First-principles data

Calculations on CuAuCdGeS3Te [P1] with PET-OMat-S (machine-learned potential) yield a cell volume per atom of 23.8 Å3/atom.

With DFT (LDA), we obtain for 2H-ScCuO2 [P63/mmc] (-1% uniaxial strain along [1-100]) a cell volume per atom of 12.2 Å3/atom. In experiments on unstrained ScCuO2 (P63/mmc), the volume is 12.74 Å³/atom (290 K, diffraction).

Calculations on Ta4Rh3 [P6/mmm] with PET-OMat-S (machine-learned potential) yield a cell volume per atom of 16.5 Å3/atom.

With DFT (r2SCAN), we obtain for Ag2Pd3Zn [P4/mmm] a cell volume per atom of 15.3 Å3/atom.

With DFT (r2SCAN), we obtain for Cd4SSeTe2 [Cm] a cell volume per atom of 31.0 Å3/atom.

Calculations on Mg5PdGa [P4/mmm] with DFT (r2SCAN) yield a cell volume per atom of 19.9 Å3/atom.

With MACE-MPA-0 (machine-learned potential), we obtain for Nb4Ru2Mo3 [P-3m1] a cell volume per atom of 16.3 Å3/atom.

Calculations on TiCu2 [Cmcm] with MACE-MPA-0 (machine-learned potential) yield a cell volume per atom of 13.5 Å3/atom.

With TM, we obtain for AlB3N4 [P-43m] (at 4 GPa) a cell volume per atom of 6.9 Å3/atom.

With DFT (r2SCAN), we obtain for BeZnS2 [R3m] ((0001)-plane biaxial strain: -0.8%) a cell volume per atom of 16.8 Å3/atom.

Calculations on ordered GaSe0.5S0.5 [R3m] with rVV10 yield a cell volume per atom of 24.0 Å3/atom.

Calculations on Ge6SSeTe4 [P3m1] ((0001)-plane biaxial strain: -3%) with r2SCAN+rVV10 yield a cell volume per atom of 24.9 Å3/atom.

Calculations on TiNi3 [Fmmm] with HISS+SOC yield a cell volume per atom of 11.3 Å3/atom. Experiment gives TiNi3 (P63/mmc) a volume of 11.67 Å³/atom (diffraction).

With rev-vdW-DF2, we obtain for Ag5H3F2 [C2/m] a cell volume per atom of 12.2 Å3/atom.

With DFT (PBEsol), we obtain for Mg2SiO4 [Fd-3m] (+2% biaxial strain in the (110) plane) a cell volume per atom of 9.7 Å3/atom. Experiment gives unstrained Mg2SiO4 (Fd-3m) a volume of 9.36 Å³/atom (diffraction).

Calculations on SbSO [I4/mmm] (+2% uniaxial strain along [110]) with HISS yield a cell volume per atom of 17.3 Å3/atom.

With DFT (PBEsol), we obtain for Hf3ZrTi2Au3Cu3 [Cmm2] (uniaxial strain ε = +2.4% along [001]) a cell volume per atom of 17.0 Å3/atom.

With DFT (PBEsol), we obtain for CuHf3N4 [Pm-3m] a cell volume per atom of 11.0 Å3/atom.

With TPSS, we obtain for B20 PtAl a cell volume per atom of 14.6 Å3/atom.

Calculations on NaGeP [P3m1] with PET-MAD-S 1.6+D3(BJ) (machine-learned potential) yield a cell volume per atom of 20.9 Å3/atom.

Calculations on Sn2PbSi [P3m1] with BEEF-vdW yield a cell volume per atom of 34.6 Å3/atom.

With MACE-MPA-0 (machine-learned potential), we obtain for Y2NiAg [Amm2] a cell volume per atom of 22.7 Å3/atom.

With PET-OMat-S (machine-learned potential), we obtain for Sr3CaN4H2 [P1] a cell volume per atom of 17.4 Å3/atom.

Calculations on K2SrSiO4 [I-42m] with hybrid DFT (HSE06) yield a cell volume per atom of 17.0 Å3/atom.